First-principles data

compound & space group & system & method & remark & result & experimental value \\
\hline
Fe$_{3}$Co$_{4}$PtNi$_{4}$ & Pmm2 & - & SevenNet-0 (machine-learned potential) & - & B$_{0}$ 162 GPa & - \\
Al$_{4}$PN$_{3}$ & P$\bar{4}$3m & - & GGA-PBE & - & lowest optical phonon frequency at Γ (imaginary shown as negative) 247.2 1/cm & - \\
FeNiO$_{2}$ & P4/mmm & - & MACE-MPA-0 (machine-learned potential) & - & mean atomic volume 10 Å^3/atom & - \\
PdTe$_{2}$ & Pa$\bar{3}$ & under 4 GPa pressure & GGA-PBE & without LO-TO splitting & maximum zone-center phonon frequency (no LO-TO splitting) 169 1/cm & - \\
NbMo$_{3}$S$_{8}$ & Imm2 & -2.4% [100] uniaxial strain & DFT-LDA & doubtful & density of electronic states g(E) within roughly 0.4 eV on either side of the Fermi level 0.245 states/eV per atom & - \\
LaAl$_{4}$ & I4/mmm & - & LDA (VWN) & - & density of electronic states g(E) within roughly 0.2 eV on either side of the Fermi level 0.498 states/eV per atom & - \\
CrMoO$_{5}$ & P4/n & - & PBE+U & - & magnetic moment 0.3 μB per atom & - \\
CaCdZn$_{10}$ & P6/mmm & +2.4% [11$\bar{2}$0] uniaxial strain & MACE-MPA-0 (machine-learned potential) & - & mean atomic volume 18 Å^3/atom & - \\
RhCu & P$\bar{6}$m2 & +2% biaxial (0001) strain at constant perpendicular cell length & revPBE & - & density of electronic states g(E) within roughly 0.2 eV on either side of the Fermi level 1.354 states/eV per atom; mean Fermi velocity ⟨v$_{F}$⟩ 2.794 10⁵ m/s; near-E$_{F}$ spin polarization -21.77 %; largest local magnetic moment (spin contribution) 0.296 Bohr magnetons & - \\
PtSn$_{4}$ & Ccce & -1% biaxial strain parallel to (001) & GGA-PBEsol & - & cell parameter a 6.361 Å; b lattice parameter 11.25 Å; lattice parameter c 6.465 Å; density 9.618 g/cm3; avg. NN distance r$_{NN}$ 2.782 Å; minimum first-shell coordination distance d$_{min}$ of Sn 2.782 Å & PtSn4 (orthorhombic PtSn4 type, Ccce): a = 6.421, b = 11.359, c = 6.377 Å (single crystal, 300 K, Ccca setting, single-crystal X-ray diffraction, on the paper's own axes) \\
TiSiC$_{2}$ & P3m1 & +1.5% biaxial (0001) strain at constant perpendicular cell length & RPBE & doubtful & effective mass of electrons 0.28 m_e & - \\
ordered In$_{0.4}$Sc$_{0.6}$N & R$\bar{3}$m & - & TPSS & - & computed direct band gap 1.292 eV & - \\
GeSiCSn & P3m1 & +1.6% biaxial strain parallel to (0001) & GGA-PBE & - & cell parameter a 3.827 Å; lattice parameter c 12.34 Å; density 4.909 g/cm3; avg. NN distance r$_{NN}$ 2.209 Å; minimum first-shell coordination distance d$_{min}$ of C 1.900 Å; maximum first-shell bond length around carbon 2.311 Å & - \\
Ga$_{3}$Te$_{4}$ & Fd$\bar{3}$m & - & PET-MAD-S 1.6 (machine-learned potential) & - & B$_{0}$ 46 GPa & - \\
InGaAlP$_{3}$ & C222$_{1}$ & - & PW91 & - & directionally averaged hole effective mass (harmonic mean) 0.246 m_e & - \\
LiGaVS4 & Imma & - & SevenNet-l3i5 (machine-learned potential) & - & lowest optical phonon frequency at Γ (imaginary shown as negative) -129.5 1/cm & - \\